Relaxed structures from a DFT study of Fe on W's site in WO3 (P21/c)

They can include metastable forms and reference structures, such as a clean host or a free molecule. Learned potentials proposed many of the starting structures, and made any amorphous part.

A periodic cell (FeO48W15, charge +2, net moment 2 μB), relaxed in HSE06 with forces of up to 0.46 eV/Å left:
64
Lattice="0 -10.3897 0 10.5708 0 0.0118 5.0934 -5.1948 7.7434" pbc="T T T"
O 9.421 -6.854 0.031
O 3.736 -6.746 0.08
O 9.202 -1.336 0.07
O 2.003 -9.518 0.328
O 2.189 -10.436 1.072
O 7.754 -5.343 1.454
W 6.529 -4.057 1.614
O 4.947 -10.218 1.71
W 6.404 -9.03 1.677
O 5.066 -5.024 1.656
O 10.287 -4.904 1.739
W 1.115 -3.783 1.659
O 7.667 -10.477 1.883
O 2.407 -5.259 1.869
O 10.288 -9.944 1.973
O 5.303 -7.602 1.987
O 2.76 -2.599 1.987
O 10.713 -2.244 1.994
O 7.983 -7.889 2.086
O 8.062 -2.742 2.115
W 4.129 -11.857 2.21
W 9.056 -11.66 2.235
O 10.722 -7.409 2.16
W 3.657 -6.549 2.211
W 9.148 -6.517 2.163
O 2.597 -7.981 2.352
O 5.543 -2.481 2.367
Fe 11.509 -8.936 2.494
O 6.653 -4.385 3.675
O 6.376 -9.218 3.809
O 11.72 -3.945 3.797
O 3.847 -11.43 3.874
O 3.928 -6.221 3.903
O 9.058 -6.186 3.862
O 9.169 -11.477 3.96
O 11.905 -9.72 4.022
W 6.658 -4.021 5.36
W 6.415 -8.954 5.533
O 10.301 -8.012 5.479
W 11.701 -3.746 5.525
O 5.07 -13.25 5.59
O 7.615 -12.926 5.579
O 7.66 -7.656 5.625
O 12.958 -7.682 5.613
O 10.214 -13.128 5.712
O 12.946 -12.82 5.656
O 4.937 -7.909 5.707
W 11.964 -9.156 5.755
O 5.29 -10.557 5.946
O 7.84 -10.271 5.921
O 10.618 -5.363 5.896
O 7.956 -5.125 5.947
O 13.179 -5.033 5.889
W 4.025 -11.828 6.049
W 9.309 -6.603 6.007
O 5.347 -5.294 6.048
W 9.071 -11.568 6.128
W 14.412 -6.323 6.09
O 10.527 -10.536 6.207
O 13.238 -10.305 6.189
O 11.672 -14.087 7.701
O 6.395 -8.854 7.681
O 11.621 -8.675 7.683
O 9.266 -6.81 7.747

A periodic cell (FeO48W15, charge +1, net moment 5 μB), relaxed in HSE06 with forces of up to 0.22 eV/Å left:
64
Lattice="0 -10.3897 0 10.5708 0 0.0118 5.0934 -5.1948 7.7434" pbc="T T T"
O 9.315 -6.799 0.031
O 4.035 -1.573 0.034
O 9.212 -1.432 0.041
O 3.806 -6.753 0.058
O 2.243 -9.791 0.666
O 7.762 -5.329 1.564
O 5.069 -5.018 1.629
W 6.528 -4.032 1.594
O 2.382 -10.554 1.694
O 5.023 -10.227 1.706
O 10.323 -10.008 1.748
W 6.436 -9.06 1.667
O 10.306 -4.942 1.728
W 1.149 -3.842 1.656
O 7.716 -10.466 1.798
O 2.416 -5.269 1.787
O 5.321 -7.602 2.044
Fe 11.611 -9.047 2.131
O 7.98 -7.891 2.133
O 10.69 -7.505 2.101
O 2.787 -2.72 2.087
O 8.076 -2.734 2.128
O 10.732 -2.279 2.053
W 4.053 -11.844 2.19
W 9.103 -11.684 2.203
W 3.718 -6.554 2.196
W 9.176 -6.547 2.19
O 5.532 -2.436 2.21
O 2.612 -7.929 2.297
O 6.561 -4.286 3.693
O 6.412 -9.276 3.816
O 11.713 -4.045 3.813
O 3.89 -11.443 3.881
O 9.16 -11.408 3.922
O 3.907 -6.168 3.891
O 9.126 -6.2 3.894
O 11.756 -9.524 3.952
W 6.601 -3.967 5.382
W 6.412 -8.948 5.525
W 11.69 -3.745 5.527
O 10.196 -13.122 5.641
O 7.587 -12.881 5.595
O 12.922 -12.821 5.61
W 11.914 -9.112 5.646
O 10.255 -7.978 5.6
O 4.927 -7.909 5.636
O 7.629 -7.629 5.599
O 12.94 -7.644 5.563
O 5.029 -13.22 5.66
O 7.903 -5.086 5.929
O 13.156 -5.031 5.947
O 5.281 -10.538 5.989
O 7.844 -10.246 5.962
W 9.251 -6.551 6.042
O 10.578 -5.335 5.981
W 14.543 -11.763 6.066
W 9.073 -11.558 6.106
O 10.532 -10.533 6.145
O 13.214 -10.29 6.064
W 14.39 -6.333 6.072
O 5.315 -5.283 6.057
O 11.66 -14.013 7.695
O 6.377 -8.804 7.682
O 11.68 -8.715 7.662

A periodic cell (FeO48W15, net moment 4 μB), relaxed in HSE06 with forces of up to 0.19 eV/Å left:
64
Lattice="0 -10.3897 0 10.5708 0 0.0118 5.0934 -5.1948 7.7434" pbc="T T T"
O 3.99 -6.746 0.037
O 3.935 -1.545 0.022
O 9.234 -6.743 0.053
O 9.284 -1.508 0.058
O 1.262 -8.904 0.162
W 1.246 -3.952 1.646
W 6.508 -4.024 1.649
O 7.827 -10.459 1.709
O 5.123 -10.242 1.697
W 6.537 -9.122 1.652
O 2.481 -5.303 1.725
O 5.059 -5.064 1.728
O 10.381 -5.048 1.706
O 2.47 -10.459 1.806
O 10.483 -10.156 1.766
O 7.761 -5.29 1.777
Fe 1.333 -9.193 1.852
O 2.712 -7.951 2.109
O 5.398 -7.63 2.125
O 2.7 -2.705 2.144
O 5.375 -2.433 2.09
O 10.669 -2.43 2.113
W 9.148 -11.787 2.182
W 3.906 -11.744 2.195
O 8.006 -7.904 2.157
O 10.713 -7.671 2.159
W 3.858 -6.609 2.196
W 9.291 -6.626 2.212
O 7.979 -2.714 2.155
O 6.486 -9.374 3.825
O 11.8 -9.335 3.818
O 11.767 -4.172 3.829
O 6.468 -4.125 3.829
O 3.934 -11.438 3.913
O 9.165 -11.402 3.885
O 3.855 -6.255 3.913
O 9.225 -6.228 3.92
W 6.452 -8.993 5.523
W 11.756 -9.015 5.533
W 6.464 -3.84 5.531
W 11.731 -3.791 5.526
O 10.215 -13.176 5.583
O 12.92 -12.84 5.574
O 4.94 -7.979 5.603
O 10.237 -7.989 5.625
O 7.631 -7.643 5.563
O 12.919 -7.644 5.632
O 4.953 -13.2 5.686
O 7.613 -12.852 5.67
O 5.323 -10.566 6.034
O 10.608 -10.576 5.985
O 7.919 -10.255 6.001
O 13.206 -10.267 5.976
O 5.325 -5.369 6.016
O 10.607 -5.362 6.043
O 7.909 -5.064 5.98
O 13.204 -5.058 6.004
W 9.126 -11.598 6.074
W 14.432 -11.613 6.087
W 9.149 -6.417 6.058
W 14.407 -6.401 6.074
O 11.694 -13.983 7.686
O 11.683 -8.873 7.681
O 6.411 -8.808 7.683

A periodic cell (FeO48W15, charge -1, net moment 3 μB), relaxed in HSE06 with forces of up to 0.19 eV/Å left:
64
Lattice="0 -10.3897 0 10.5708 0 0.0118 5.0934 -5.1948 7.7434" pbc="T T T"
O 4.029 -6.733 0.037
O 9.18 -6.707 0.039
O 3.929 -1.573 0.016
O 9.298 -1.551 0.027
O 1.328 -8.933 0.156
W 6.545 -9.153 1.645
W 1.269 -3.968 1.642
O 7.824 -10.441 1.705
O 5.116 -10.243 1.684
O 2.478 -5.325 1.694
O 10.387 -5.04 1.699
W 6.503 -3.938 1.665
O 2.478 -10.513 1.815
O 10.446 -10.228 1.778
Fe 1.233 -9.172 1.762
O 7.781 -5.242 1.827
O 5.094 -5.056 1.782
O 2.702 -7.952 2.097
O 10.658 -7.665 2.079
O 5.394 -7.646 2.149
O 8.024 -2.65 2.091
O 5.387 -2.414 2.071
W 3.832 -11.703 2.185
W 9.255 -11.722 2.193
O 7.976 -7.878 2.168
W 3.873 -6.63 2.19
W 9.236 -6.586 2.202
O 2.735 -2.76 2.164
O 10.714 -2.438 2.152
O 6.492 -9.397 3.829
O 11.781 -9.308 3.81
O 11.774 -4.204 3.84
O 3.943 -11.453 3.919
O 9.141 -11.436 3.919
O 3.829 -6.259 3.907
O 9.236 -6.229 3.923
O 6.487 -4.069 3.882
W 6.448 -8.992 5.524
W 11.757 -9.024 5.516
W 11.731 -3.797 5.534
O 10.211 -13.194 5.585
O 12.908 -12.834 5.563
O 4.93 -7.999 5.578
O 10.216 -8.004 5.627
O 7.615 -7.633 5.55
O 12.898 -7.634 5.629
W 6.475 -3.842 5.586
O 4.947 -13.205 5.749
O 7.61 -12.837 5.716
O 13.212 -10.253 5.94
O 5.329 -10.574 6.041
O 10.62 -10.588 5.962
O 7.931 -10.241 6.016
O 5.33 -5.391 5.992
O 7.92 -5.064 5.997
O 13.21 -5.047 6.024
W 9.126 -11.595 6.069
W 14.432 -11.616 6.073
W 9.159 -6.438 6.058
W 14.4 -6.407 6.064
O 10.614 -5.378 6.057
O 11.693 -13.973 7.683
O 11.676 -8.887 7.685
O 6.414 -8.795 7.679

A periodic cell (FeO48W15, charge -2, net moment 4 μB), relaxed in HSE06 with forces of up to 0.24 eV/Å left:
64
Lattice="0 -10.3897 0 10.5708 0 0.0118 5.0934 -5.1948 7.7434" pbc="T T T"
O 4.071 -6.704 0.025
O 9.193 -6.692 0.044
O 3.995 -1.628 0.017
O 9.294 -1.584 0.01
O 1.265 -8.874 0.072
W 6.52 -3.889 1.639
O 7.756 -10.506 1.709
O 5.095 -10.228 1.729
W 6.554 -9.176 1.658
Fe 1.234 -9.134 1.703
O 2.434 -5.371 1.69
O 10.334 -4.973 1.738
W 1.275 -3.984 1.656
O 2.518 -10.629 1.751
O 10.323 -10.237 1.755
O 7.726 -5.263 1.784
O 5.072 -5.007 1.79
O 2.778 -7.946 2.057
O 8.053 -2.694 2.05
O 5.454 -2.4 2.097
W 3.833 -11.73 2.201
W 9.301 -11.712 2.186
O 7.993 -7.913 2.159
O 5.435 -7.62 2.161
O 10.645 -7.518 2.162
W 3.924 -6.608 2.186
W 9.19 -6.546 2.234
O 2.788 -2.843 2.179
O 10.76 -2.42 2.172
O 6.51 -9.388 3.843
O 11.804 -9.318 3.764
O 3.914 -11.46 3.941
O 9.131 -11.459 3.923
O 3.84 -6.25 3.912
O 11.788 -4.205 3.857
O 6.522 -4.082 3.939
O 9.131 -6.18 3.961
W 6.447 -8.999 5.541
W 11.745 -9.02 5.475
O 10.208 -13.208 5.591
O 12.894 -12.83 5.596
O 4.923 -8.016 5.573
O 10.212 -8.006 5.556
O 7.604 -7.63 5.589
O 12.89 -7.632 5.6
W 6.465 -3.829 5.647
W 11.732 -3.807 5.553
O 4.925 -13.2 5.717
O 7.613 -12.82 5.739
O 10.635 -10.592 5.917
O 13.215 -10.239 5.941
O 5.34 -10.582 6.035
O 7.946 -10.232 6.016
O 5.331 -5.411 5.992
O 10.629 -5.395 6.046
O 13.219 -5.047 6.031
W 9.132 -11.597 6.051
W 14.424 -11.609 6.075
W 9.15 -6.431 6.064
W 14.401 -6.416 6.051
O 7.935 -5.061 6.07
O 11.644 -8.866 7.648
O 11.679 -14.001 7.687
O 6.408 -8.812 7.686

A periodic cell (FeO48W15, charge -3, net moment 5 μB), relaxed in HSE06 with forces of up to 0.21 eV/Å left:
64
Lattice="0 -10.3897 0 10.5708 0 0.0118 5.0934 -5.1948 7.7434" pbc="T T T"
O 4.005 -6.764 0.027
O 9.249 -6.758 0.027
O 3.985 -1.595 0.019
O 9.284 -1.604 0.02
Fe 1.241 -9.139 1.617
O 2.471 -10.641 1.692
O 7.699 -10.543 1.721
O 10.246 -10.251 1.718
O 5.057 -10.193 1.743
W 6.558 -9.172 1.666
O 2.44 -5.372 1.69
O 10.351 -4.999 1.739
W 1.292 -3.978 1.665
W 6.532 -3.905 1.742
O 7.744 -5.302 1.78
O 5.065 -5.011 1.776
O 2.81 -7.951 2.106
O 8.016 -7.946 2.138
O 10.67 -7.562 2.123
O 8.031 -2.696 2.133
O 5.396 -2.394 2.127
W 3.826 -11.696 2.194
W 9.304 -11.707 2.21
O 5.461 -7.601 2.175
W 3.932 -6.609 2.204
W 9.221 -6.565 2.208
O 2.763 -2.827 2.179
O 10.74 -2.445 2.19
O 6.516 -9.384 3.846
O 3.842 -11.372 3.924
O 9.198 -11.387 3.942
O 11.794 -9.392 3.895
O 3.835 -6.235 3.923
O 9.183 -6.238 3.935
O 11.799 -4.211 3.86
O 6.51 -4.117 3.899
W 6.446 -8.992 5.546
O 4.883 -13.166 5.559
O 10.211 -13.208 5.591
O 7.636 -12.767 5.574
O 12.875 -12.811 5.597
W 11.755 -9.03 5.572
O 4.923 -8.019 5.573
O 10.206 -8.015 5.614
O 7.602 -7.625 5.591
O 12.891 -7.618 5.623
W 11.732 -3.804 5.557
W 6.469 -14.168 5.673
O 5.351 -10.582 6.028
O 10.632 -10.6 6.039
O 7.949 -10.212 6.04
O 13.229 -10.238 6.034
O 5.32 -5.422 5.962
O 10.648 -5.398 6.039
O 7.975 -5.063 5.972
W 9.117 -11.595 6.061
W 14.441 -11.624 6.061
W 9.159 -6.427 6.059
W 14.399 -6.405 6.064
O 13.225 -5.024 6.052
O 6.404 -14.03 7.526
O 11.671 -14.003 7.693
O 6.403 -8.805 7.693
O 11.674 -8.831 7.743

A periodic cell (FeO48W15, charge -5, net moment 1 μB), relaxed in HSE06 with forces of up to 0.18 eV/Å left:
64
Lattice="0 -10.3897 0 10.5708 0 0.0118 5.0934 -5.1948 7.7434" pbc="T T T"
O 4.103 -6.689 0.022
O 9.136 -6.682 0.021
O 6.574 -3.783 0.04
O 9.33 -1.555 0.033
O 3.904 -1.545 0.025
O 7.754 -10.504 1.676
O 5.121 -10.235 1.702
W 6.57 -9.101 1.662
O 2.47 -5.303 1.673
O 10.393 -5.05 1.703
W 1.282 -3.907 1.66
O 2.518 -10.519 1.813
O 10.393 -10.308 1.816
Fe 1.28 -9.082 1.784
W 6.555 -3.885 1.81
O 7.755 -5.329 1.905
O 5.083 -5.061 1.9
O 2.734 -7.881 1.975
O 10.606 -7.663 1.979
O 8.007 -2.699 2.076
O 5.359 -2.433 2.067
W 3.834 -11.632 2.168
W 9.282 -11.626 2.169
O 7.983 -7.94 2.154
O 5.395 -7.668 2.182
W 3.887 -6.571 2.183
W 9.26 -6.546 2.178
O 2.706 -2.75 2.162
O 10.667 -2.507 2.191
O 6.517 -9.423 3.837
O 11.797 -9.204 3.826
O 11.799 -4.24 3.844
O 3.928 -11.412 3.92
O 9.104 -11.412 3.913
O 3.732 -6.315 3.925
O 9.307 -6.305 3.926
O 6.513 -4.005 3.931
W 6.465 -9.071 5.545
W 11.748 -3.878 5.55
O 10.248 -13.182 5.579
O 12.889 -12.811 5.563
W 11.736 -9.112 5.55
O 4.955 -7.994 5.576
O 7.614 -7.62 5.564
O 4.921 -13.134 5.689
O 7.635 -12.759 5.716
O 10.24 -7.993 5.708
O 12.866 -7.614 5.749
W 6.441 -3.906 5.782
O 10.629 -10.595 5.877
O 13.242 -10.2 5.915
O 5.283 -5.424 5.878
O 8.007 -5.049 5.893
W 9.076 -11.682 6.032
W 14.407 -11.676 6.034
O 5.332 -10.552 6.035
O 7.968 -10.18 6.035
W 9.129 -6.482 6.04
W 14.361 -6.498 6.041
O 10.631 -5.372 6.047
O 13.236 -5.008 6.04
O 6.422 -14.188 7.582
O 11.683 -13.952 7.688
O 6.398 -8.757 7.687

A periodic cell (FeO48W15, charge -5, net moment 5 μB), relaxed in HSE06 with forces of up to 0.23 eV/Å left:
64
Lattice="0 -10.3897 0 10.5708 0 0.0118 5.0934 -5.1948 7.7434" pbc="T T T"
O 9.199 -6.75 0.046
O 6.583 -3.654 0.02
O 3.949 -1.585 0.046
O 4.056 -6.739 0.054
O 9.324 -1.583 0.056
Fe 1.247 -9.055 1.633
O 2.424 -10.637 1.721
O 7.672 -10.569 1.72
O 5.026 -10.159 1.718
O 10.229 -10.195 1.746
W 6.551 -9.166 1.685
O 2.417 -5.376 1.696
O 10.319 -4.951 1.719
W 1.279 -3.97 1.681
O 7.71 -5.329 1.808
O 5.049 -4.981 1.808
W 6.538 -3.849 1.767
O 2.853 -7.948 2.069
O 10.689 -7.491 2.085
O 8.064 -2.722 2.106
O 5.417 -2.356 2.103
W 3.798 -11.672 2.174
W 9.317 -11.67 2.191
O 8.05 -7.985 2.157
O 5.495 -7.576 2.196
W 3.959 -6.575 2.192
W 9.189 -6.543 2.193
O 2.784 -2.828 2.188
O 10.768 -2.398 2.199
O 6.499 -9.421 3.829
O 11.786 -9.32 3.836
O 11.782 -4.242 3.836
O 3.85 -11.363 3.9
O 9.165 -11.389 3.918
O 3.813 -6.243 3.91
O 9.184 -6.23 3.917
O 6.513 -4.061 3.875
W 11.744 -9.117 5.547
O 4.967 -13.085 5.586
O 10.302 -13.137 5.619
O 12.935 -12.861 5.578
O 7.695 -12.817 5.616
W 6.479 -9.131 5.556
O 5.006 -7.949 5.604
O 10.285 -7.927 5.635
O 7.659 -7.675 5.581
W 11.764 -3.938 5.561
O 12.939 -7.656 5.667
W 6.454 -3.9 5.684
O 5.257 -5.354 5.924
O 7.925 -5.09 5.949
O 5.281 -10.523 6.03
O 10.573 -10.529 5.974
O 7.912 -10.252 6.04
O 13.185 -10.256 5.987
O 10.573 -5.335 6.035
O 13.191 -5.066 6.05
W 9.113 -11.725 6.054
W 14.383 -11.709 6.054
W 9.102 -6.517 6.057
W 14.396 -6.537 6.063
O 6.412 -14.023 7.553
O 11.695 -13.987 7.721
O 6.424 -8.783 7.719

A periodic cell (FeO48W15, charge -2, net moment 2 μB), relaxed in HSE06 with forces of up to 0.13 eV/Å left:
64
Lattice="0 -10.3897 0 10.5708 0 0.0118 5.0934 -5.1948 7.7434" pbc="T T T"
O 4.071 -6.712 0.024
O 9.157 -6.712 0.024
O 3.923 -1.581 0.013
O 9.295 -1.572 0.023
O 1.311 -8.923 0.091
W 6.556 -9.136 1.647
W 1.27 -3.946 1.645
O 7.792 -10.47 1.694
O 5.13 -10.263 1.696
Fe 1.284 -9.096 1.726
O 2.498 -5.298 1.686
O 10.409 -5.091 1.696
W 6.558 -3.884 1.68
O 2.516 -10.499 1.805
O 10.436 -10.319 1.816
O 7.782 -5.271 1.836
O 5.124 -5.068 1.825
O 2.709 -7.888 2.057
O 10.607 -7.7 2.056
O 7.977 -2.663 2.076
O 5.346 -2.454 2.068
W 3.825 -11.671 2.18
W 9.29 -11.652 2.183
O 7.953 -7.895 2.164
O 5.381 -7.674 2.16
W 3.903 -6.576 2.192
W 9.239 -6.573 2.197
O 2.687 -2.739 2.162
O 10.647 -2.531 2.173
O 6.498 -9.413 3.841
O 11.798 -9.266 3.791
O 3.936 -11.445 3.923
O 9.123 -11.436 3.923
O 3.831 -6.254 3.924
O 9.247 -6.247 3.928
O 11.782 -4.235 3.852
O 6.499 -4.06 3.947
W 6.454 -9.002 5.532
W 11.749 -9.014 5.504
W 11.736 -3.811 5.539
O 10.207 -13.209 5.577
O 12.891 -12.828 5.554
O 4.925 -8.013 5.573
O 10.205 -8.019 5.623
O 7.607 -7.63 5.551
O 12.885 -7.62 5.637
O 4.917 -13.203 5.731
O 7.608 -12.812 5.744
W 6.462 -3.819 5.66
O 10.639 -10.597 5.925
O 13.218 -10.238 5.927
O 7.946 -10.228 6.023
O 5.338 -5.411 6.007
O 7.95 -5.06 5.994
O 13.226 -5.038 6.035
W 9.137 -11.598 6.054
W 14.422 -11.609 6.061
O 5.334 -10.583 6.05
W 9.153 -6.429 6.056
W 14.407 -6.415 6.061
O 10.632 -5.397 6.064
O 11.684 -13.974 7.678
O 11.675 -8.904 7.683
O 6.4 -8.786 7.676

A periodic cell (FeO48W15, charge -2, net moment 4 μB), relaxed in HSE06 with forces of up to 0.13 eV/Å left:
64
Lattice="0 -10.3897 0 10.5708 0 0.0118 5.0934 -5.1948 7.7434" pbc="T T T"
O 4.091 -6.713 0.026
O 9.152 -6.712 0.032
O 3.954 -1.639 0.008
O 9.279 -1.617 0.012
O 1.298 -8.836 0.117
W 6.554 -3.86 1.609
O 7.748 -10.511 1.715
O 5.094 -10.239 1.716
W 6.544 -9.173 1.661
Fe 1.267 -9.088 1.726
O 2.474 -5.328 1.697
O 10.353 -5.016 1.712
W 1.263 -3.983 1.657
O 2.528 -10.589 1.752
O 10.316 -10.274 1.753
O 7.741 -5.275 1.767
O 5.104 -5.015 1.761
O 8.008 -2.701 2.046
O 5.411 -2.422 2.048
O 2.79 -7.88 2.107
O 10.624 -7.55 2.144
W 3.821 -11.722 2.196
W 9.299 -11.686 2.192
O 7.982 -7.924 2.19
O 5.44 -7.631 2.185
W 3.959 -6.558 2.208
W 9.174 -6.551 2.23
O 2.736 -2.8 2.207
O 10.713 -2.466 2.202
O 11.794 -9.31 3.747
O 3.945 -11.462 3.935
O 9.112 -11.454 3.928
O 6.496 -9.422 3.855
O 3.897 -6.19 3.935
O 11.778 -4.247 3.867
O 6.505 -4.09 3.917
O 9.142 -6.168 3.954
W 6.453 -9.014 5.546
W 11.752 -9.012 5.461
O 10.217 -7.999 5.55
O 10.213 -13.212 5.588
O 12.898 -12.844 5.567
O 4.93 -8.013 5.573
O 7.608 -7.642 5.565
O 12.9 -7.625 5.563
W 6.467 -3.837 5.622
W 11.738 -3.822 5.555
O 4.933 -13.208 5.727
O 7.614 -12.834 5.735
O 10.63 -10.586 5.902
O 13.213 -10.244 5.908
O 7.937 -10.244 6.034
O 5.341 -5.401 6.046
O 13.218 -5.055 6.05
W 9.141 -11.606 6.056
W 14.42 -11.616 6.069
O 5.329 -10.582 6.068
W 9.145 -6.436 6.06
W 14.413 -6.421 6.06
O 10.619 -5.398 6.072
O 7.925 -5.065 6.058
O 11.673 -8.86 7.613
O 11.683 -13.989 7.693
O 6.407 -8.79 7.693

A periodic cell (FeO48W15, charge +1, net moment 1 μB), relaxed in HSE06 with forces of up to 0.35 eV/Å left:
64
Lattice="0 -10.3897 0 10.5708 0 0.0118 5.0934 -5.1948 7.7434" pbc="T T T"
O 9.352 -6.803 0.025
O 4.016 -1.518 0.031
O 9.203 -1.448 0.045
O 3.804 -6.762 0.066
O 2.114 -9.573 0.551
O 2.299 -10.407 1.495
O 7.77 -5.37 1.583
O 5.084 -5.032 1.638
W 6.57 -4.076 1.602
O 5.024 -10.213 1.704
W 6.464 -9.03 1.67
O 10.341 -4.994 1.741
W 1.165 -3.839 1.657
O 7.708 -10.485 1.799
O 10.346 -10.086 1.806
O 2.442 -5.256 1.806
O 2.75 -2.646 2.031
O 8.007 -7.914 2.112
O 5.341 -7.599 2.05
O 8.053 -2.75 2.137
O 10.697 -2.328 2.057
W 9.087 -11.686 2.215
Fe 11.659 -9.149 2.165
O 10.693 -7.6 2.216
W 3.728 -6.555 2.216
W 9.259 -6.588 2.202
O 5.511 -2.459 2.224
W 4.094 -1.444 2.155
O 2.65 -7.945 2.334
O 6.546 -4.291 3.697
O 3.869 -11.419 3.839
O 6.426 -9.273 3.815
O 11.733 -4.037 3.814
O 9.139 -11.431 3.936
O 11.681 -9.432 3.949
O 3.928 -6.161 3.912
O 9.13 -6.212 3.906
W 6.584 -3.964 5.385
W 6.415 -8.949 5.526
W 11.694 -3.743 5.528
O 5.002 -13.223 5.619
O 10.187 -13.138 5.646
O 7.567 -12.88 5.613
O 12.912 -12.807 5.61
O 4.924 -7.913 5.637
O 7.622 -7.625 5.61
O 12.927 -7.635 5.574
W 11.899 -9.098 5.662
O 10.238 -7.986 5.654
O 7.904 -5.081 5.91
O 5.287 -10.546 5.964
O 13.215 -10.288 6.019
O 7.853 -10.244 5.969
W 9.249 -6.533 6.028
O 10.593 -5.34 5.97
O 13.171 -5.022 5.954
W 14.538 -11.755 6.054
W 9.072 -11.565 6.114
O 10.539 -10.549 6.143
W 14.396 -6.332 6.082
O 5.325 -5.282 6.092
O 11.67 -14.006 7.695
O 6.366 -8.825 7.68
O 11.707 -8.743 7.665

A periodic cell (FeO48W15, charge +1, net moment 5 μB), relaxed in HSE06 with forces of up to 0.39 eV/Å left:
64
Lattice="0 -10.3897 0 10.5708 0 0.0118 5.0934 -5.1948 7.7434" pbc="T T T"
O 9.339 -6.82 0.022
O 4.048 -1.567 0.026
O 9.182 -1.435 0.042
O 3.784 -6.752 0.071
O 2.329 -9.72 0.607
O 7.771 -5.334 1.567
O 5.076 -5.025 1.624
W 6.535 -4.035 1.604
O 2.399 -10.476 1.655
O 5.037 -10.233 1.708
W 6.422 -9.027 1.666
O 10.318 -4.967 1.725
W 1.133 -3.818 1.652
O 7.717 -10.462 1.812
O 10.347 -10.048 1.773
O 2.424 -5.249 1.813
O 5.322 -7.597 2.033
O 10.7 -2.298 2.034
O 7.985 -7.896 2.111
O 10.703 -7.548 2.088
O 2.752 -2.681 2.061
O 8.051 -2.731 2.149
W 4.046 -11.83 2.186
W 9.071 -11.665 2.214
Fe 11.624 -9.065 2.157
W 9.197 -6.557 2.167
W 3.703 -6.526 2.211
O 5.497 -2.453 2.232
O 2.616 -7.908 2.35
O 6.543 -4.3 3.697
O 6.411 -9.26 3.808
O 11.705 -4.025 3.809
O 3.859 -11.425 3.874
O 9.155 -11.416 3.936
O 9.151 -6.23 3.875
O 3.939 -6.144 3.904
O 11.784 -9.568 3.973
W 6.598 -3.989 5.387
W 6.408 -8.951 5.523
W 11.682 -3.742 5.525
O 5.007 -13.224 5.617
O 7.571 -12.899 5.623
O 12.906 -12.805 5.609
O 10.262 -7.992 5.589
O 4.932 -7.901 5.642
O 7.639 -7.644 5.605
O 12.942 -7.642 5.552
O 10.182 -13.129 5.654
W 11.926 -9.121 5.659
O 7.91 -5.112 5.882
O 13.161 -5.02 5.935
W 3.974 -11.776 6.042
O 5.278 -10.544 5.963
O 7.835 -10.258 5.954
W 9.265 -6.565 6.032
O 10.586 -5.342 5.965
W 9.07 -11.562 6.119
O 13.217 -10.281 6.108
W 14.385 -6.331 6.077
O 5.316 -5.277 6.094
O 10.526 -10.536 6.166
O 11.659 -14.019 7.689
O 6.371 -8.82 7.674
O 11.682 -8.7 7.677

A periodic cell (FeO48W15, charge -4), relaxed in HSE06 with forces of up to 0.13 eV/Å left:
64
Lattice="0 -10.3897 0 10.5708 0 0.0118 5.0934 -5.1948 7.7434" pbc="T T T"
O 4.091 -6.687 0.01
O 6.572 -3.79 0.025
O 9.315 -1.554 0.018
O 3.913 -1.55 0.009
W 6.573 -9.108 1.647
W 1.285 -3.914 1.646
O 7.769 -10.493 1.672
O 5.137 -10.254 1.696
O 2.483 -5.299 1.673
O 10.412 -5.077 1.701
O 2.53 -10.508 1.83
O 10.419 -10.333 1.824
Fe 1.283 -9.097 1.796
W 6.558 -3.897 1.798
O 7.769 -5.32 1.909
O 5.099 -5.08 1.903
O 2.715 -7.88 1.99
O 10.596 -7.694 1.984
O 7.99 -2.695 2.077
O 5.346 -2.458 2.071
W 3.838 -11.639 2.166
W 9.285 -11.635 2.164
O 7.97 -7.93 2.15
O 5.378 -7.687 2.167
W 3.883 -6.583 2.185
W 9.268 -6.56 2.177
O 2.69 -2.74 2.153
O 10.651 -2.532 2.175
O 6.513 -9.415 3.843
O 11.798 -9.2 3.83
O 3.946 -11.424 3.928
O 9.107 -11.421 3.915
O 3.744 -6.318 3.936
O 9.319 -6.312 3.934
O 11.794 -4.233 3.85
O 6.511 -4.017 3.975
O 12.864 -12.801 5.546
W 6.457 -8.99 5.533
O 7.589 -7.603 5.543
W 11.735 -3.801 5.539
O 10.197 -13.226 5.568
W 11.738 -9.051 5.553
O 4.909 -8.039 5.566
O 4.859 -13.192 5.699
O 7.611 -12.742 5.723
O 10.185 -8.051 5.695
O 12.851 -7.616 5.737
W 6.448 -14.209 5.801
O 10.648 -10.632 5.884
O 13.234 -10.227 5.91
O 5.324 -5.458 5.913
O 8.012 -5.056 5.918
W 9.091 -11.608 6.031
W 14.449 -11.617 6.033
O 7.97 -10.171 6.037
W 9.174 -6.425 6.037
W 14.38 -6.423 6.037
O 13.241 -5.005 6.038
O 5.364 -10.586 6.051
O 10.672 -5.409 6.065
O 6.423 -14.18 7.611
O 11.681 -13.955 7.671
O 6.397 -8.763 7.67
O 14.24 -11.875 7.752
